First-principles data

LDA run on PbSi7C8 [P3m1], -0.75% uniaxial strain along [0001] finished: a-axis lattice constant = 3.138 angstrom, length of lattice vector c = 20.53 angstrom, mass density = 4.740 g/cm3, average nearest-neighbour interatomic distance = 1.880 angstrom, shortest bond length from Si to its first coordination sphere = 1.812 angstrom, longest Si–X distance (X = first-shell neighbor) = 1.912 angstrom
WC run on monoclinic Pd3AgCu2Sn2 [Pm, No. 6], under biaxial strain of +0.8% in the (001) plane finished: D(E) averaged from about 0.2 eV below to about 0.2 eV above E_F = 0.370 states/eV per atom, E_strained − E_unstrained = 1.093 meV/atom, avg. in-plane stress (+ = tension) = 1.285 GPa
PET-OMat-S (machine-learned potential) run on monoclinic Nb2VRe [P2/m, No. 10], under uniaxial strain of -1% in the [010] direction finished: volume per atom = 16 Å3/atom
HSE06 run on tetragonal ordered CsCl0.5Br0.5 [P4/mmm, No. 123], under biaxial strain of -1.5% in the (001) plane finished: calculated band gap = 6.3 eV
r²SCAN run on trigonal CdSiMoO6 [P312, No. 149] finished: calculated minimum direct band gap = 2.463 eV
PBEsol run on cubic tellurium [Pm-3m, No. 221] finished: a-axis lattice constant = 3.151 angstrom, mass density = 6.771 g/cm3, average nearest-neighbour interatomic distance = 3.151 angstrom, shortest bond length from Te to its first coordination sphere = 3.151 angstrom, longest Te–X distance (X = first-shell neighbor) = 3.151 angstrom [measured: Te (A8, P3121): density 6.2 g/cm³ (293 K)]
PBE+U run on Zn4FeGaO7 [P63/mmc] finished: maximum local spin moment = 4.320 μ_B
LDA run on orthorhombic hafnium germanate [Cmmm, No. 65], under biaxial strain of +2% in the (001) plane finished: longest O–X distance (X = first-shell neighbor) = 2.116 angstrom, out-of-plane strain ε_⊥ for the (001) orientation = -1.192 %
PBE run on WMoSe4, sheet, +1.5% uniaxial strain in its plane, at right angles to a shortest lattice vector finished: wavenumber of the lowest-lying optical phonon at the Brillouin zone centre (negative if imaginary) = 97.17 cm^-1
PBE+D3(BJ) run on monoclinic W3S5Se [Cm, No. 8] (remark: doubtful) finished: direction-averaged optical dielectric constant = 12.01, direction-averaged n(0) = 3.466
LDA run on cubic Ba4HfZr3O12 [Im-3m, No. 229], under biaxial strain of -1% in the (001) plane finished: volume per atom = 14 Å3/atom
PET-MAD-S 1.6 (machine-learned potential) run on rhombohedral Ga2Al3N2As3 [R3m, No. 160] finished: wavenumber of the lowest-lying optical phonon at the Brillouin zone centre (negative if imaginary) = 52.80 cm^-1
GW (G₀W₀@PBEsol) run on rhombohedral ordered InSe0.5S0.5 [R3m, No. 160], under 6 GPa pressure finished: calculated minimum direct band gap = 1.467 eV
PBEsol run on ScInN2 [P4/mmm], +3.38% shear strain between [100] and [001] (remark: without LO-TO splitting) finished: highest Γ-point phonon frequency = 508 cm^-1
mBJ run on CdGa2S4 [Fd-3m], -2.4% uniaxial strain along [001] (remark: doubtful) finished: hole eff. mass (directional harmonic avg.) = 0.837 m0 [measured: unstrained CdGa2S4 (I-4): hole mass 0.59 m_e (single crystal, 10 K, analysis of measured exciton spectra)]
r²SCAN run on monoclinic MgCdZnO3 [P2_1, No. 4], ε_biax = +3% in the (001) plane, all other strains zero finished: calculated band gap = 1.4 eV
PBE run on CdHgSSe [P3m1], -1.5% uniaxial strain along [11-20] finished: mean transverse normal strain = 0.525 %
LDA run on cotunnite-type cadmium difluoride, lattice parameters set to CaF2 values finished: calculated minimum direct band gap = 2.525 eV [measured: unstrained CdF2 (Fm-3m): smallest direct gap 8.7 eV]
PET-OMat-S (machine-learned potential) run on trigonal Sn2CGe [P3m1, No. 156] finished: E_f = 0.6 eV atom⁻¹
WC run on orthorhombic Ga3N2As [Imm2, No. 44] finished: volume per atom = 15 Å3/atom
PBEsol run on orthorhombic lithium metatantalate [Cmcm, No. 63], under biaxial strain of -3% in the (100) plane finished: volume per atom = 13 Å3/atom [measured: unstrained LiTaO3 (R3c): volume 10.57 Å³/atom (293 K, diffraction)]
LDA run on hexagonal AlBNP [P-6m2, No. 187] finished: volume per atom = 14 Å3/atom
LDA run on monoclinic W2Mo2SeTe7 [Pm, No. 6] (remark: doubtful) finished: hole eff. mass (directional harmonic avg.) = 1.492 m0
PET-OMAD-S+D3(BJ) (machine-learned potential) run on tetragonal CaCdF4 [P4/mmm, No. 123], under biaxial strain of -0.8% in the (100) plane finished: wavenumber of the lowest-lying optical phonon at the Brillouin zone centre (negative if imaginary) = 126.3 cm^-1